First-principles data

cubic NaAg3HfTe4 [P-43m] | r2SCAN | C44 5.85 GPa | Poisson's ratio νH in the Hill approximation 0.383 | polycrystalline longitudinal sound velocity 2.575 km/s | S-wave velocity of the polycrystalline material 1.121 km/s | Debye temperature from elastic wave velocities 118.1 K
cubic Ba2IrCuO6 [Fm-3m] | PET-OMat-S (machine-learned potential) | mean atomic volume 13.7 Å³ per atom
CdCo3O4 [R-3m] | HSE06 | magnetic moment 0.00 μB per atom
tetragonal Sc4WMn5 [P4/mmm], alternating spin-up and spin-down (100) planes | PBEsol | N(E) within ~0.4 eV of EF 1.333 states/eV per atom | largest single-site spin moment (m_max) 2.056 Bohr magnetons | energy relative to the FM-initialized state 50.91 meV per Mn atom
tetragonal CaPtPdGe2 [I-4m2], keeping the CaCoPdGe2 lattice | HSE06 | N(E) within ~0.2 eV of EF 0.418 states/eV per atom
Sc3PbB [Pm-3m] | PET-OMat-S (machine-learned potential) | mean atomic volume 20.5 Å³ per atom; vs measured: volume = 19.75 Å³/atom (diffraction)
hexagonal PdS [P6_3/mmc], (0001)-plane biaxial strain: -2% | LDA | frequency of the lowest Γ-point optical mode (negative values denote imaginary frequencies) 108.6 cm-1
monoclinic Rb4HClBr2 [P2/m] | PBEsol | Debye temperature from elastic wave velocities 154.2 K
monoclinic In5GaAs2Sb4 [Cm], +1% biaxial strain in (010), no Poisson relaxation | PET-OMat-S (machine-learned potential) | energy relative to the unstrained structure 1.971 meV atom⁻¹ | ⟨σ∥⟩ (tension positive) 0.935 GPa
C20H14S2 [P21/c] | HSE06+D3 | d_min(C–first shell) 1.081 angstrom | maximum first-shell bond length around carbon 1.485 angstrom
trigonal CoNiAg [P3m1] | EAM (force field) | mean atomic volume 13.4 Å³ per atom
hexagonal La3Pt2CuIn3 [P-62m] | PBEsol | E_f -0.81 eV atom⁻¹